| Compound | Symmetry | System | Theory | Remark | Result | experiment |
|---|---|---|---|---|---|---|
| fluorite-type AuAl2 | - | -0.5% uniaxial strain along [111] | r2SCAN | - | lowest q = 0 optical phonon frequency ν_opt (minus sign if imaginary) 230.8 cm-1 | - |
| orthorhombic PdNiSi2 | Pmn2_1 | +3% uniaxial strain along [001] | PBE | - | D(E) averaged from about 0.2 eV below to about 0.2 eV above EF 0.277 states/eV per atom; strain energy per atom 4.847 meV/atom; uniaxial stress σ (positive in tension) 3.643 GPa | - |
| monoclinic ordered Hf0.5Zr0.5Cl4 | P2 | +2.25% shear strain between [100] and [010] | PBE+D3(BJ) | - | nearest-neighbor distance averaged over all atoms 2.388 Å; shortest Zr–neighbor distance in the first coordination shell 2.320 Å; maximum distance from Zr to its first-shell neighbors 2.682 Å | - |
| Ga8P3As5 | R3m | - | PET-MAD-S 1.6+D3(BJ) (machine-learned potential) | - | formation energy per atom -0.46 eV atom⁻¹ | - |
| tetragonal Sr2CdFeO4 | I4/mmm | - | PBEsol | - | lowest q = 0 optical phonon frequency ν_opt (minus sign if imaginary) -32.69 cm-1 | - |
| hexagonal WN | P6_3mc | -1.2% biaxial strain in the (0001) plane | SCAN | - | mean atomic volume 11.4 Å3/atom | unstrained WN (P-6m2): volume 10.23 Å³/atom (diffraction) |
| orthorhombic BaPbHfZrO6 | Pmmm | - | PBEsol | - | formation energy per atom -3.01 eV atom⁻¹ | - |
| tetragonal KAuRe2O8 | I-4 | - | revPBE | - | hole effective mass (harmonic mean over directions) 4.164 m0 | - |
| monoclinic TiIr2PtSi4 | Pm | -1% uniaxial strain along [010] | r2SCAN | - | maximum distance from Ti to its first-shell neighbors 2.655 Å; average transverse strain 0.529 % | - |
| hexagonal WP | P-6m2 | - | optB88-vdW | - | formation energy per atom -0.36 eV atom⁻¹ | - |
| CdSnO3 | R32 | -1.5% biaxial strain in the (0001) plane | PBEsol | doubtful | hole effective mass (harmonic mean over directions) 1.440 m0 | - |
| tetragonal Ga2Al2B3As7 | I-4m2 | at 2.5 GPa | PBE+D3 | - | hole effective mass (harmonic mean over directions) 0.202 m0 | - |
| tetragonal LiHg3Ga3Bi | P4mm | - | WC | - | mean atomic volume 20.6 Å3/atom | - |
| B2 NiAl | Pm-3m | -2% uniaxial strain along [111] | PBE | - | lowest q = 0 optical phonon frequency ν_opt (minus sign if imaginary) 290.1 cm-1 | - |
| trigonal KInBr2 | P-3m1 | - | PBE | without LO-TO splitting | highest phonon wavenumber at q = 0 (without LO–TO splitting) 122 cm-1 | - |
| InGaSb2 | Cm | Cm order with 54% unlike pairs | PET-MAD-S 1.6+D3(BJ) (machine-learned potential) | - | bulk modulus 46 GPa | - |
| cubic BaHg | Pm-3m | -1% biaxial strain in the (001) plane | PBE | - | density ρ 7.611 g/cm^3; nearest-neighbor distance averaged over all atoms 3.632 Å; shortest Hg–neighbor distance in the first coordination shell 3.632 Å; maximum distance from Hg to its first-shell neighbors 3.632 Å; lattice strain perpendicular to the (001) planes 0.721 % | - |
| orthorhombic Sr2HfTiO6 | Pmm2 | +1.5% biaxial strain in the (100) plane | PBEsol | - | maximum distance from Hf to its first-shell neighbors 2.120 Å; lattice strain perpendicular to the (100) planes -0.917 % | - |
| hexagonal ScRe6Ge6 | P6/mmm | - | PBE | - | mean atomic volume 16.2 Å3/atom | - |
| orthorhombic Ga4As3Bi | Pmm2 | +0.75% biaxial strain in the (001) plane | GFN1-xTB (tight binding) | - | mean atomic volume 27.3 Å3/atom | - |
| monoclinic Au4O3S3 | C2 | - | HSE06@PBE | - | theoretical band-gap energy 1.16 eV | - |
| monoclinic ordered Cd0.8Zn0.2Te | Cm | - | PBEsol | - | shortest Zn–neighbor distance in the first coordination shell 2.630 Å; maximum distance from Zn to its first-shell neighbors 2.667 Å | - |
| B6O | R-3m | -1.6% uniaxial strain along [1-100] | r2SCAN+rVV10 | - | electron band mass 0.32 m0 | - |
| cubic Nb6CdIn | Pm-3 | - | PBEsol | - | D(E) averaged from about 0.2 eV below to about 0.2 eV above EF 1.521 states/eV per atom | - |